DFT-PBEsol predicts that the (100) surface of Sc2O3 (C2/m) (11.3 Å film) has an ionization potential of 6.53 eV.

PBE0@PBE predicts that the (111) facet of vacancy-ordered double perovskite rubidium hexachlorostannate(IV) (No. 225) (11.7 Å thin film) has an ionization potential of 8.29 eV.

DFT-r2SCAN predicts that the (001) facet of yttrium orthotantalate (No. 4) (5.4 Å thin film) has an ionization potential of 3.69 eV.

LAK gives a sheet of InSbSeTe2 (R3m) (2 layers) (remark: doubtful) an ionization potential of 5.54 eV.

HSE06@PBE predicts that the (010) facet of orthorhombic zinc monoantimonide (11.7 Å thin film) has an ionization potential of 4.72 eV.

rev-vdW-DF2 gives a 2D slab of α-germanium(II) selenide (No. 62) (4L) an ionization potential of 4.74 eV. In experiments on GeSe (orthorhombic layered, Pnma), the ionisation energy is 5.48 eV (XPS).

PW91 predicts that the (11-20) facet of TiSiC₂ (No. 156) (9.7 Å thin film) has an ionization potential of 4.29 eV.

TPSS gives a 2D slab of 4H-stannic sulfide (No. 186) (2L) an ionization potential of 6.79 eV. As measured, SnS2 (P-3m1) has an ionisation energy of 6.54 eV.

DFT (LDA) gives the (110) facet of zinc-blende copper monochloride (11.5 Å thin film) (remark: doubtful: the cells may differ in a second way, such as a distortion that only some of them made, so their differences needn't come from the stated change) an ionization potential of 5.67 eV.

vdW-DF-C09 predicts that the (10-10) surface of wurtzite InN (P63mc) (9.2 Å film) has an ionization potential of 5.13 eV.

r2SCAN+rVV10 predicts that a 2D slab of tungstenite (tungsten(IV) sulfide) (No. 194) (2L) has an ionization potential of 5.56 eV. As measured, WS2 (R3m) has an ionisation energy of 5.74 eV (film, 1 layer).

rev-vdW-DF2 gives the (110) facet of zinc-blende gallium(III) antimonide (No. 216) (8.8 Å thin film) an ionization potential of 4.64 eV. In the lab, it shows an ionisation energy of 4.79 eV (single crystal, (110) face, 1x1 surface).

PBE0@PBE gives the (11-20) facet of GaAl₂P₃ (No. 156) (7.7 Å thin film) an ionization potential of 6.43 eV.

DFT-PBEsol gives the (0001) facet of β-trigermanium tetranitride (4.6 Å thin film) an ionization potential of 6.14 eV.

DFT-PBE gives the (100) facet of MgHgZnTe₃ (No. 44) (6.7 Å thin film) an ionization potential of 5.09 eV.

DFT-PBE predicts that the (010) facet of Ge₅Si (No. 44) (hydrogen-terminated film, 6.0 Å thick) has an ionization potential of 4.77 eV.

r2SCAN+D4 gives the (100) surface of Zn2CdO3 (Cmc21) (10.2 Å film) an ionization potential of 6.57 eV.

DFT-r2SCAN gives the (11-20) facet of wurtzite zinc(II) sulfide (No. 186) (5.8 Å thin film) an ionization potential of 6.46 eV. In the lab, ZnS (phase not stated) shows an ionisation energy of 7.5 eV.

r2SCAN+rVV10 predicts that a 2D slab of 1T-hafnium(IV) sulfide (No. 164) (4L) has an ionization potential of 6.61 eV.

PBE0@PBE predicts that the (10-10) surface of wurtzite GaN (P63mc) (5.5 Å film) has an ionization potential of 6.98 eV. Experimentally, GaN (P63mc) has an ionisation energy of 7.5 eV (p-type; sum of electron affinity and band gap).

PBE+D3(BJ) gives a 2D slab of antimony(III) sulfide (No. 62) (thickness 1 layer) an ionization potential of 5.39 eV.

HSE06@PBE predicts that a film, in (110) orientation, of disilicon dinitride oxide (thickness of about 9 Å, with substitution of the outermost N by Sb) has an ionization potential of 5.33 eV.

DFT-PBEsol predicts that the (010) surface of Ta2O5 (Cmmm) (13.0 Å film) has an ionization potential of 5.64 eV.

DFT-r2SCAN predicts that the (11-20) facet of Ga₅As₄Sb (No. 160) (8.1 Å thin film) has an ionization potential of 5.07 eV.

DFT-r2SCAN gives the (11-20) facet of YAlInN₃ (No. 156) (8.1 Å thin film) an ionization potential of 4.04 eV.

optB86b-vdW predicts that a 2D slab of Bi₄SSe₃Te₂ (No. 12) (2L) has an ionization potential of 5.40 eV.

DFT-PBEsol gives the (111) facet of diamond cubic elemental silicon (No. 227) (hydrogen-terminated film, 15.8 Å thick) an ionization potential of 4.67 eV.

DFT (LDA) gives the (11-20) facet of In₂AsSb (No. 156) (4.4 Å thin film) an ionization potential of 5.29 eV.

DFT-PBEsol predicts that the (110) facet of half-Heusler yttrium platinum antimonide (4.6 Å thin film) has an ionization potential of 3.51 eV.

DFT-PBEsol predicts that the (100) facet of In₄AlP₂As₃ (No. 5) (9.4 Å thin film) has an ionization potential of 4.47 eV.

DFT-PBEsol predicts that the (010) surface of In3PAsSb (Cm) (8.7 Å film) has an ionization potential of 4.90 eV.

DFT-PBE predicts that the (110) surface of ZnTe (F-43m) (17.5 Å film) has an ionization potential of 5.18 eV. Measurements on it find an ionisation energy of 5.75 eV ((110) face).